Calculated properties

Crystal, Space group, System, Method, Remark, Result, expt.
CoPd, "R-3m, #166", P = 9 GPa, r²SCAN-L, -, total magnetic moment per atom 1.1 Bohr magnetons per atom, CoPd (phase not stated) at ambient pressure: saturation moment per atom 1.16 μB
Lu2O7TaY, "Cmcm, #63", cell parameters taken from LaLu2TaO7, DFT (r2SCAN), doubtful, effective mass of electrons 1.15 m_0, -
C4H6O2, "P21/c, #14", -, HSE06+D3, -, lattice parameter a 3.890 Å; lattice constant b 13.72 Å; lattice parameter c 8.438 Å; ρ_calc 1.305 g/cc; avg. NN distance r_NN 1.118 Å; conventional-cell β 103.3 degrees, -
Hg2Mg2S3Te, Cm, -, DFT (r2SCAN), -, mean atomic volume 27 Å³/atom, -
AlGaPd2Sr, "I-4m2, #119", -, DFT (r2SCAN), -, lattice parameter a 4.254 Å; lattice parameter c 11.16 Å; ρ_calc 6.533 g/cc; avg. NN distance r_NN 2.692 Å, -
rock-salt RbF, Fm-3m, "+2% uniaxial strain along [001], other dimensions held", PET-OMAD-S+D3(BJ) (machine-learned potential), -, strain energy per atom 1.739 meV per atom; uniaxial stress (tension positive) 1.252 GPa, -
AsCuSSi, "R3m, #160", -, vdW-DF2, -, formation enthalpy -0.3 eV per atom, -
GaGeMn6, "P-6m2, #187", -, hybrid DFT (HSE06), -, formation enthalpy 0.0 eV per atom, -
BaRh3Zn2, "P6/mmm, #191", (0001) in-plane biaxial strain of -2.4%, OFR2, "doubtful: the average over energy may be far from the value at the Fermi level itself, and can even change the other way", density of states N(E) averaged over approximately E_F ± 0.2 eV 1.100 states/eV per atom, -
Mn4Fe2InGa, Pmmm, -, DFT (r2SCAN), -, density of states N(E) averaged over approximately E_F ± 0.2 eV 0.818 states/eV per atom; spin polarization around the Fermi energy -9.86 %; maximum spin magnetic moment on a single atom 3.207 μB, -
NiTa3V2, "Cmmm, #65", -, DFT-PBEsol, -, mean atomic volume 15 Å³/atom, -
Ca3O5Sn, "I4/mcm, #140", -, mBJ, -, calculated lowest direct band-gap energy E_dir 2.802 eV, -
ScRuAl5, P4/mmm, -, hybrid DFT (HSE06), without LO-TO splitting, maximum zone-center phonon frequency (no LO-TO splitting) 373 cm^-1, -
high quartz (silica), -, under uniaxial strain of -1.6% in the [0001] direction, non-SCC DFTB (tight binding), -, mean atomic volume 13 Å³/atom, unstrained SiO2 (P6222): volume 13.23 Å³/atom (diffraction)
CdLa2O4, "Cmce, #64", -, DFT-PBEsol, -, ρ_calc 6.804 g/cc; avg. NN distance r_NN 2.213 Å; lattice parameter a 5.872 Å; lattice constant b 12.47 Å; lattice parameter c 6.057 Å; average Cd-site bond length (4 nearest neighbors) 2.204 Å, -
NaNdO2, R-3m, at 9 GPa, optPBE-vdW, -, total magnetic moment per atom 0.8 Bohr magnetons per atom, -
AlAs3Ga4P2, "Imm2, #44", (010) in-plane biaxial strain of -1.2%, hybrid DFT (HSE06), -, calculated lowest direct band-gap energy E_dir 1.927 eV; 50th-percentile optical transition energy 5.217 eV, -
HfPSbZr, "P-6m2, #187", -, DFT (r2SCAN), -, formation enthalpy -1.2 eV per atom, -
Ba4O12TiZr3, "P4/mmm, #123", -, DFT (r2SCAN), -, effective mass of electrons 0.78 m_0, -
As4Sn3, "P-43m, #215", P = 2 GPa, DFT (r2SCAN), -, mean atomic volume 27 Å³/atom, -
Ni3AgSn3, Cm, -, DFT (r2SCAN), -, formation enthalpy 0.0 eV per atom, -
Li2MgSi, "F-43m, #216", -, DFT-PBEsol, -, mean atomic volume 16 Å³/atom, -
Ge4Hf2Ni4Ti, "Immm, #71", -, DFT (r2SCAN), -, density of states N(E) averaged over approximately E_F ± 0.4 eV 0.405 states/eV per atom, -
GaBr2, Cm, on the lattice of GaI2, rev-vdW-DF2, doubtful: two programs disagree under rev-vdW-DF2, m_h* (harmonic average over directions) 2.240 m_0, -
RhV, "P4/mmm, #123", -, hybrid DFT (HSE06), -, mean atomic volume 13 Å³/atom, volume 13.58 Å³/atom (diffraction)
AlC2SeTi4, "P-6m2, #187", -, AM05, -, density of states N(E) averaged over approximately E_F ± 0.2 eV 0.267 states/eV per atom, -
MgHgZn2Se2S2, Cm, -, DFT (r2SCAN), -, mean atomic volume 23 Å³/atom, -
InLaOSe2, "Aem2, #39", -, MACE-MPA-0 (machine-learned potential), -, mean atomic volume 23 Å³/atom, -
CF2OS, P21/c, -, HSE06+D3(BJ), without LO-TO splitting, maximum zone-center phonon frequency (no LO-TO splitting) 1898 cm^-1, -
O9Pb2SnTi3, "Cmmm, #65", -, DFT (LDA), -, formation enthalpy -2.7 eV per atom, -
AcCoO6Ru, "P312, #149", (10-10) in-plane biaxial strain of -1%, PET-OMat-S (machine-learned potential), -, strain energy per atom 1.556 meV per atom; avg. in-plane stress (+ = tension) -1.826 GPa, -
Mg2Ni2Ga3, C2/m, -, DFT (r2SCAN), -, lattice parameter a 9.191 Å; lattice constant b 3.892 Å; lattice parameter c 6.494 Å; ρ_calc 5.859 g/cc; avg. NN distance r_NN 2.447 Å; conventional-cell β 113.7 degrees, -